PBEsol predicts that Sc3GaO6 (space group R3) has a density of 4.525 g/cm3, an average distance from each atom to its closest neighbor of 2.004 Å, a unit-cell edge length a of 5.232 Å, a unit-cell parameter c of 13.96 Å and a mean distance d_avg of the 6 nearest atoms from the Sc site of 2.113 Å.

HSE06 gives Cs2MnTe2 (space group Ibam) (-3% [010] uniaxial strain) a magnetic moment per atom of 1.00 μ_B/atom.

WC predicts that B2PN (space group P-4m2) has a calculated smallest direct gap of 0.329 eV.

PET-OMat-S (machine-learned potential) predicts that ZrGeO4 (space group I41/a) has a volume per atom of 10.8 Å^3/atom. Experiment gives it a volume of 10.41 Å³/atom (diffraction).

LDA gives IrNiSi4 (space group P4/mmm) a volume per atom of 13.9 Å^3/atom.

EAM (force field) predicts that 2H-elemental silver has a volume per atom of 17.0 Å^3/atom. As measured, Ag (P63/mmc) has a volume of 17.81 Å³/atom (diffraction).

r2SCAN+D3(BJ)-ATM predicts that In3GaAs3Sb (space group Amm2) has a lowest zone-center optical phonon frequency (negative if imaginary) of 31.47 cm⁻¹.

WC predicts that HfZrNb2O8 (space group P-4m2) has a calculated Eg of 0.00 eV.

SevenNet-0 (machine-learned potential) predicts that Pb2RuGeO6 (space group I4/m) (remark: without LO-TO splitting) has a top zone-centre optical mode of 683 cm⁻¹.

r2SCAN predicts that GaAl2AsSb2 (space group P3m1) (-1.5% (0001) biaxial strain) has an E_strain of 5.673 meV/atom and a mean in-plane normal stress in the tension-positive convention of -2.174 GPa.

r2SCAN gives a two-dimensional structure of NaGaTe2 (remark: doubtful) a DOS near EF (about ±0.2 eV) of 0.282 states/eV per atom.

PBEsol gives Mn2NiHgAl4 (space group Pmmm) (constrained to the Mn2NiZnAl4 lattice) a calculated Eg of 0.00 eV.